[DFT (LDA)] MgTe [Fm-3m, cubic]: cell volume per atom = 26 Å3/atom; vs observed: MgTe (P63mc): volume 33.00 Å³/atom (diffraction)
[MACE-MPA-0 (machine-learned potential)] RuCoNi (100) [C2/m, monoclinic], 15.7 Å thick: surface energy = 2.5 J/m2
[DFT-HSE06] Rh2AgZn3 [Cmmm, orthorhombic]: electronic DOS in a window of about ±0.2 eV centered on the Fermi energy = 0.120 states/eV per atom
[SCAN+rVV10] ordered Cd0.25Hg0.75S0.25Se0.75 [Amm2, orthorhombic]: heat of formation = -0.3 eV/atom
[optB88-vdW] ordered Hg0.2Zn0.8Se0.4S0.4Te0.2 [Pm, monoclinic] (remark: doubtful: it includes the strain energy of another functional's geometry): excess enthalpy over a mechanical mixture of R3m HgZn4Se4Te and R3m HgZn4S4Te = 4.458 meV atom⁻¹
[DFT-HSE06] Cs2RbGaF6 (110) [Fm-3m, cubic], 9.7 Å thick: ionisation energy = 8.5 eV
[Stillinger-Weber (force field)] ordered HgSe0.5Te0.5 [P-4m2, tetragonal]: cell volume per atom = 31 Å3/atom
[DFT-r2SCAN] Rb2MnCl5Br [I4mm, tetragonal], neutral Mn monovacancy, 36-atom simulation cell: average outward displacement of the defect's nearest neighbors = -0.183 Å, largest host-atom relaxation distance = 2.029 Å
[DFT-r2SCAN] ordered ZrAuAl0.25Ga0.75 [P-43m, cubic]: me* = 0.44 m_0
[DFT-HSE06] Ti2VCN2 [I4mm, tetragonal], neutral vanadium monovacancy, 30-atom simulation cell: electronic DOS in a window of about ±0.4 eV centered on the Fermi energy = 0.200 states/eV per atom
[HISS] Ga2AlN2P [P63mc, hexagonal], Si incorporated on the P sublattice, 1-in-6 replacement: electronic DOS in a window of about ±0.4 eV centered on the Fermi energy = 0.043 states/eV per atom
[DFT-PBEsol] Ti2FeAl3 [P63/mmc], (10-10) surface, 4.4 Å film: electronic DOS in a window of about ±0.2 eV centered on the Fermi energy = 0.900 states/eV per atom, spin polarization near the Fermi level = 4.82 %, maximum local spin moment = 0.474 μB
[DFT-PBEsol] Zr2NiSi2 [C2/m, monoclinic] (remark: without LO-TO splitting): highest Γ-point phonon frequency = 421 cm-1
[DFT-r2SCAN] Ta4CuGa [I422], Mn substituting for Cu, 1 in 4: substitution energy = 0.5 eV
[HSEsol] ordered MgSe0.5Te0.5 (110) [P4/mmm, tetragonal], 8.6 Å thick: theoretical minimum direct band gap = 1.866 eV
[DFT-HSE06] La2Ir (10-10) [P-3m1, trigonal], 14.6 Å thick: vacuum work function = 2.6 eV